When WO2 (Fm-3m) is calculated with HSE, the V/N is 9.7 A^3/atom. Experimentally, WO2 (P21/c) has a volume of 11.09 Å³/atom (diffraction). We ran r²SCAN on AlGa5P2As4 (R3, rhombohedral) (under uniaxial strain of +1.2% in the [1-100] direction) and found that its V/N is 22.1 A^3/atom. When post-perovskite magnesium metagermanate (Cmcm, orthorhombic) is calculated with TPSS, the V/N is 9.4 A^3/atom. As measured, MgGeO3 (C2/c) has a volume of 10.88 Å³/atom (293 K, diffraction). We ran optB88-vdW on cobalt phosphosulfide (Pmn21, orthorhombic) (under uniaxial strain of -1% in the [100] direction) and found that its V/N is 13.7 A^3/atom. When AgKCsAs (Ama2, orthorhombic) is calculated with r²SCAN, the V/N is 33.9 A^3/atom. When ZrCu2Na2Se4 (C2/m, monoclinic) is calculated with HSE, the V/N is 21.2 A^3/atom. We ran r²SCAN on Bi3AuCu2Mg6 (Immm, orthorhombic) and found that its V/N is 22.1 A^3/atom. We ran r²SCAN+D3(BJ) on magnesium iodide (R-3m, rhombohedral) and found that its V/N is 34.4 A^3/atom. Experimentally, MgI2 (P-3m1) has a volume of 34.18 Å³/atom (150 K, diffraction).